At the HSE06@PBE level, ordered Cd0.5Zn0.5S0.5Se0.5 [P3m1] (-0.75% biaxial strain in the (0001) plane) shows a calculated smallest valence-to-conduction band gap at the same k-point of 1.635 eV. Experimentally, Cd0.5Zn0.5S0.5Se0.5 (wurtzite, P63mc) has a band gap of 2.43 eV (film, 300 K, optical transmission).
According to DFT (PBE), MoTiLi2O6 [R3] has a formation energy from the elements of -2.4 eV/atom.
At the CHGNet 0.3.0+D3(BJ) (machine-learned potential) level, cubic barium zirconium oxide [Pm-3m] (-0.75% biaxial strain in the (001) plane) shows a cell volume per atom of 15 A^3/atom. As measured, unstrained BaZrO3 (Pm-3m) has a volume of 14.73 Å³/atom (diffraction).
At the HSE06 hybrid DFT level, SiO2 (silicon(IV) oxide) [I41/amd] shows a calculated smallest valence-to-conduction band gap at the same k-point of 8.960 eV. As measured, SiO2 (P42/mnm) has an optical gap of 8.75 eV (single crystal, 290 K, optical absorption threshold).
According to PET-MAD-S 1.6 (machine-learned potential), TiTaAl6 [Cmmm] (-2% biaxial strain in the (001) plane) has an energy relative to the unstrained structure of 11.67 meV/atom and a mean in-plane stress σ∥ (positive = tensile) of -6.355 GPa.
According to vdW-DF-cx, ScSbI6 [R3] has an effective mass of electrons of 2.22 m0.
According to AM05, ordered Zr0.5Ti0.5H [Pmmm] (+2% uniaxial strain along [010]) has a cell volume per atom of 11 A^3/atom.
At the DFT-LDA level, Sc2BN3 [P-3m1] (remark: without LO-TO splitting) shows a highest phonon wavenumber at q = 0 (without LO–TO splitting) of 762 1/cm.
According to r2SCAN meta-GGA, a free-standing 2D crystal of Bi2Te2S (+3.6% uniaxial strain along a shortest lattice vector) has a wavenumber of the lowest-lying optical phonon at the Brillouin zone centre (negative if imaginary) of 30.83 1/cm.
According to DFT (PBE), Nb3Ti2C2N3 [Amm2] has a formation energy from the elements of -0.8 eV/atom.
According to DFT (PBE), GaN (gallium mononitride) has a single-crystal elastic constant C33 of 353.9 GPa, a single-crystal elastic constant C44 of 88.92 GPa, a Poisson's ratio (Voigt–Reuss–Hill average) of 0.249, a Vickers hardness predicted by an empirical model of 15.65 GPa, a vL (polycrystal) of 7.247 km/s and a S-wave velocity of the polycrystalline material of 4.188 km/s. In the lab, it shows a C33 of 381 GPa (wurtzite, single crystal, GaN substrate), a C44 of 105 GPa (wurtzite, single crystal, bulk), a Poisson's ratio of 0.18 (single crystal, 298 K), a microindentation hardness of 10.2 GPa (wurtzite), a longitudinal speed of sound of 8 km/s (wurtzite) and a transverse speed of sound of 4.444 km/s (single crystal, average of measured single-crystal elastic constants).
At the PBE+rVV10L level, fluorite hafnium(IV) oxide shows an effective mass of electrons of 0.83 m0.